Computed values

MS0 run on CuAu-type InCuTe2 finished: average volume per atom = 29.7 Å³/atom [lab value: InCuTe2 (I-42d): volume 29.33 Å³/atom (diffraction)]
vdW-DF2 run on orthorhombic Zn2CdMgO4 (No. 65) finished: average volume per atom = 11.5 Å³/atom
rev-vdW-DF2 run on Heusler alloy Ru2TiGe, +5.4% shear strain between [110] and [001] finished: lowest ω_opt(Γ) (< 0 if imaginary) = 177.3 cm^-1
Stillinger-Weber (force field) run on monoclinic Zn2HgCdS4 (No. 8), at 6 GPa finished: lowest ω_opt(Γ) (< 0 if imaginary) = 73.15 cm^-1
rVV10 run on monoclinic TiSnO3 (No. 11) finished: calculated band gap = 2.27 eV [lab value: TiSnO3 (R-3): band gap 1.82 eV (powder, diffuse reflectance)]
DFT (PBEsol) run on Ta5WN6 (P-6) finished: average volume per atom = 11.1 Å³/atom
DFT (PBEsol) run on tetragonal RbCl2F (No. 123), +1% uniaxial strain along [100], other dimensions held finished: elastic strain energy = 0.234 meV/atom, uniaxial stress σ (positive in tension) = 0.279 GPa
r2SCAN meta-GGA run on Y2C electride, +1.6% biaxial strain in the (0001) plane, other dimensions held finished: density of states N(E) averaged over approximately E_F ± 0.2 eV = 0.790 states/eV per atom, Fermi velocity averaged over the Fermi surface = 2.140 10⁵ m/s, elastic strain energy = 7.263 meV/atom, average in-plane normal stress (+ tensile, − compressive) = 3.057 GPa
DFT (PBEsol) run on orthorhombic Os6Mo2CrSi3 (No. 71) finished: lowest ω_opt(Γ) (< 0 if imaginary) = -73.01 cm^-1
PET-OMat-S+D3(BJ) (machine-learned potential) run on monoclinic CdMg2I6 (No. 12) finished: average volume per atom = 34.4 Å³/atom
HSE06 hybrid DFT run on KAgTiF6 (P312) finished: enthalpy of formation = -2.97 eV/atom
WC run on hexagonal InPt3Sb (No. 187) finished: enthalpy of formation = -0.26 eV/atom
DFT (PBEsol) run on monoclinic InAgS2O8 (No. 12) finished: average volume per atom = 13.7 Å³/atom
PET-OMAD-S (machine-learned potential) run on rhombohedral Hg2CdS2Se (No. 160) finished: elastic modulus C44 = 11.41 GPa, Poisson's ratio (Hill) = 0.386, longitudinal sound speed in the polycrystalline material = 3.255 km s⁻¹, polycrystalline transverse sound velocity = 1.403 km s⁻¹, Debye temperature Θ_D from the average sound velocity = 158.9 K
HSE06+D3(BJ) run on VPt2S5Se (P3m1) finished: enthalpy of formation = -0.66 eV/atom
evGW0@r²SCAN run on rhombohedral CdCaBr2 (No. 166) finished: calculated band gap = 3.77 eV
TM run on InBr (Cmcm) finished: average volume per atom = 30.4 Å³/atom [lab value: volume 32.67 Å³/atom (diffraction)]
PET-MAD-S 1.6 (machine-learned potential) run on BeCd2Zn2Se5 (Imm2) finished: lowest ω_opt(Γ) (< 0 if imaginary) = 37.83 cm^-1
HSE06 hybrid DFT run on ScCoPdIn (F-43m) finished: density of states N(E) averaged over approximately E_F ± 0.2 eV = 0.318 states/eV per atom, near-E_F spin polarization = 17.14 %, G_Hill = 57.22 GPa, aggregate Young's modulus Y (VRH) = 146.6 GPa, maximum spin magnetic moment on a single atom = 1.844 μ_B, Poisson's ratio (Hill) = 0.281
AM05 run on hexagonal BiIn2Ni3 (No. 191) finished: enthalpy of formation = -0.11 eV/atom
r²SCAN+D4 run on Mg2AgInS4 (I-42m) finished: average volume per atom = 23.3 Å³/atom
vdW-DF2 run on trigonal Ga2FeO4 (No. 164) finished: density of states N(E) averaged over approximately E_F ± 0.2 eV = 0.342 states/eV per atom, near-E_F spin polarization = -86.58 %, maximum spin magnetic moment on a single atom = 3.722 μ_B
DFT (PBEsol) run on orthorhombic TiAgNaRb2Se4 (No. 21) finished: lowest ω_opt(Γ) (< 0 if imaginary) = 15.10 cm^-1, orientationally averaged electronic relative permittivity ε_r,∞ = 4.711, long-wavelength refractive index n_∞ averaged over polarisation directions = 2.171
HSE06 hybrid DFT run on CoMoN2 (P63mc) finished: density of states N(E) averaged over approximately E_F ± 0.2 eV = 0.098 states/eV per atom, near-E_F spin polarization = -40.89 %, maximum spin magnetic moment on a single atom = 2.378 μ_B